At the DFT-LDA level, In4SbAs2P (space group #111) shows a volume of 28.4 Å³/atom.
At the DFT (r2SCAN) level, strontium palladium tungsten oxide (Sr2PdWO6) (space group #225) shows a formation energy of -2.33 eV/atom.
According to PBE+D3(BJ), magnesium zinc bromide (MgZnBr4) (space group #10) has a theoretical smallest direct gap of 3.396 eV.
At the rSCAN level, the Sc-Ag-Sn compound ScAgSn (space group #189) (remark: doubtful: it includes the strain energy of another functional's geometry) shows a formation energy of -0.50 eV/atom.
According to vdW-DF-cx, the Mg-In compound MgIn3 (space group #221) has a density of states within about 0.2 eV of the Fermi level of 0.393 states/eV per atom and a mean Fermi velocity of 12.65 10⁵ m/s.
According to revPBE, the Al-Mo-Co compound AlMoCo6 (space group #187) (+1.6% biaxial strain in the (11-20) plane) has a net magnetic moment of 0.63 μB/atom.
At the vdW-DF-C09 level, tungsten molybdenum sulfide (WMo3S8) (space group #44) (+1% biaxial strain in the (010) plane) shows a theoretical band gap of 0.74 eV.
At the DFT (PBEsol) level, Na6MnTe4 (space group P63mc) (spins alternating (0001) planes) shows a volume of 29.7 Å³/atom. When Na6MnTe4 (P63mc) is measured, the volume is 31.36 Å³/atom (diffraction).
According to DFT (PBEsol), Hf2ZrSiO8 (space group #119) has a volume of 12.0 Å³/atom.
According to HSE06@PBE, S (space group #154) (-0.75% biaxial strain in the (0001) plane) has a theoretical smallest direct gap of 3.044 eV.
At the vdW-DF-cx level, CrSBr (space group Pmmn) shows a volume of 21.4 Å³/atom.
According to MACE-MPA-0 (machine-learned potential), zirconium aluminum carbide (ZrAl5C6) (space group #12) has a shear modulus (Hill average) of 50.08 GPa, a Young's modulus (Hill average) of 136.3 GPa, a Poisson's ratio (Hill average) of 0.360, a longitudinal speed of sound in a polycrystal of 7.681 km/s, a transverse speed of sound in a polycrystal of 3.587 km/s and an elastic Debye temperature of 547.4 K.
According to PBE0@PBE, a sheet of GeBi2Se2Te2 has a theoretical band gap of 0.95 eV.
According to MACE-MPA-0 (machine-learned potential), thallium sodium oxide (TlNaO) (space group #129) (remark: doubtful) has a formation energy of -0.76 eV/atom.
According to Stillinger-Weber (force field), cadmium mercury sulfide (Cd3HgS4) (space group #156) has a volume of 24.9 Å³/atom.
According to DFT (PBEsol), GaAlPSb (space group #25) has a density of 4.255 g/cm³, a mean distance to the nearest neighbour of 2.463 Å, a lattice constant a of 4.090 Å, a lattice constant b of 4.095 Å, a lattice constant c of 5.812 Å and a mean distance from the P site to its 4 nearest neighbours of 2.420 Å.
According to DFT (PBEsol), RuWNiAl (space group F-43m) (on the lattice of RuCoNiAl) has a density of states within about 0.2 eV of the Fermi level of 0.666 states/eV per atom, a mean Fermi velocity of 3.252 10⁵ m/s, a largest spin moment on one atom of 0.000 μB, a Drude plasma energy (mean over directions) of 4.480 eV and a resistivity times mean free path, ρλ (mean over directions) of 9.562 10⁻¹⁶ Ω m².
According to PET-OMat-S (machine-learned potential), Ge5C3 (space group #156) has a formation energy of 0.50 eV/atom.
At the DFT (r2SCAN) level, KSbCrO4 (space group #148) shows a net magnetic moment of 0.43 μB/atom.
At the r²SCAN+D3(BJ) level, SnSi3O8 (space group #12) (C2/m order) (remark: doubtful: it includes the strain energy of another functional's geometry) shows a formation energy of -2.63 eV/atom.
At the LDA (VWN) level, Cd3O2Se (space group #164) shows a density of states within about 0.2 eV of the Fermi level of 0.141 states/eV per atom.
According to DFT (PBE), zirconium titanium oxide (ZrTiO4) (space group #31) (+2% biaxial strain in the (001) plane, other dimensions held) has an energy relative to the unstrained cell of 11.85 meV/atom and a mean in-plane stress, positive in tension of 4.683 GPa.
At the r²SCAN+rVV10 level, Re2WTiTe8 (space group Pm) (at 1.5 GPa) shows a density of states within about 0.4 eV of the Fermi level of 0.397 states/eV per atom.
According to bond-order (force field), CdZnTe2 (space group R3m) (-0.75% biaxial strain in the (0001) plane) (remark: without LO-TO splitting) has a highest zone-center phonon frequency of 228 cm-1.